LDA gives GaCaSiN [P4/nmm] an average volume per atom of 16 Å³/atom.
MACE-MPA-0 (machine-learned potential) predicts that Ag$_{2}$SiTeO$_{6}$ [R3] has an average volume per atom of 13 Å³/atom.
r²SCAN+D3(BJ) gives Sc2CF2 [R-3m] an average volume per atom of 13 Å³/atom.
HSE06 gives W$_{5}$HfTa$_{2}$ [P$\bar{4}$m2] an average volume per atom of 17 Å³/atom.
r²SCAN gives InAl4P3Bi2 [R3m] an average volume per atom of 26 Å³/atom.
HSE06+D3 gives ZnBe$_{3}$At$_{8}$ [C2] an average volume per atom of 40 Å³/atom.
r²SCAN gives Zn$_{2}$RhSc$_{2}$La [I4mm] an average volume per atom of 20 Å³/atom.
PBEsol gives Ca4CuAu3Ga2 [Cm] an average volume per atom of 22 Å³/atom.
LDA predicts that In$_{5}$PdZr [P4/mmm] has an average volume per atom of 21 Å³/atom.
r²SCAN predicts that MnFeIrSn [Pmmm] has an average volume per atom of 15 Å³/atom.
rev-vdW-DF2 predicts that SrGeNb$_{2}$O$_{8}$ [C2/m] has an average volume per atom of 15 Å³/atom.
r²SCAN gives YAgO2 [C2/m] an average volume per atom of 16 Å³/atom.
AM05 gives NiTaSi [F$\bar{4}$3m] an average volume per atom of 15 Å³/atom.
r²SCAN gives PbSr$_{4}$S$_{5}$ [I4/mmm] an average volume per atom of 27 Å³/atom.
PBEsol predicts that HfZnO$_{3}$ [R3c] has an average volume per atom of 11 Å³/atom.
SevenNet-l3i5+D3(BJ) (machine-learned potential) gives ordered BeBr$_{1.5}$I$_{0.25}$Cl$_{0.25}$ [P1] an average volume per atom of 26 Å³/atom.
HSE06 predicts that ordered LiIn$_{0.5}$Al$_{0.5}$Se$_{2}$ [I$\bar{4}$2m] has an average volume per atom of 24 Å³/atom.
r²SCAN gives MgZn2S3 [P3m1] (+0.5% biaxial strain in the (0001) plane) an average volume per atom of 21 Å³/atom.
r²SCAN gives MgAlGaSnAs4 [I-4] (at 4 GPa) an average volume per atom of 24 Å³/atom.
r²SCAN gives tetragonal intermetallic Zr4CoAg [P4/mmm] an average volume per atom of 20 Å³/atom.
PET-OMat-S+D3(BJ) (machine-learned potential) predicts that BaSrAg2S2Se [Cm] has an average volume per atom of 26 Å³/atom.
PET-MAD-S 1.6 (machine-learned potential) predicts that AlAu$_{2}$ [Cmc2$_{1}$] has an average volume per atom of 17 Å³/atom.
PET-OMat-S (machine-learned potential) gives Na2TlPSe4 [I-42m] (at 4 GPa) an average volume per atom of 25 Å³/atom.
SevenNet-l3i5 (machine-learned potential) gives Pt$_{4}$Ti [I4/m] an average volume per atom of 15 Å³/atom.
r²SCAN+rVV10 gives AgKRbP [P2$_{1}$/m] an average volume per atom of 29 Å³/atom.
r²SCAN+rVV10 gives sulfur trioxide (SO$_{3}$) [P2$_{1}$/c] (+1% isotropic strain within the (010) plane) an average volume per atom of 13 Å³/atom. Measurements on unstrained SO3 (P21/c) find a volume of 13.78 Å³/atom (diffraction).
PET-MAD-S 1.6 (machine-learned potential) predicts that ordered Zr$_{0.5}$Ti$_{0.5}$WSi [P4mm] has an average volume per atom of 16 Å³/atom.
PBEsol predicts that MnSrCs$_{2}$I$_{2}$Br$_{4}$ [I4/mmm] has an average volume per atom of 38 Å³/atom.
HSE06 predicts that Mg2SeTe [P3m1] (at 1.5 GPa) has an average volume per atom of 29 Å³/atom.
r²SCAN predicts that Al$_{2}$GaN$_{3}$ [Imm2] (at 10 gigapascals) has an average volume per atom of 10 Å³/atom.
r²SCAN+D3(BJ)-ATM gives Ti2VSi3 [Amm2] (at 12 GPa) an average volume per atom of 13 Å³/atom.
r²SCAN predicts that ordered Hf$_{0.5}$Zr$_{0.5}$Au$_{4}$ [P4/m] has an average volume per atom of 18 Å³/atom.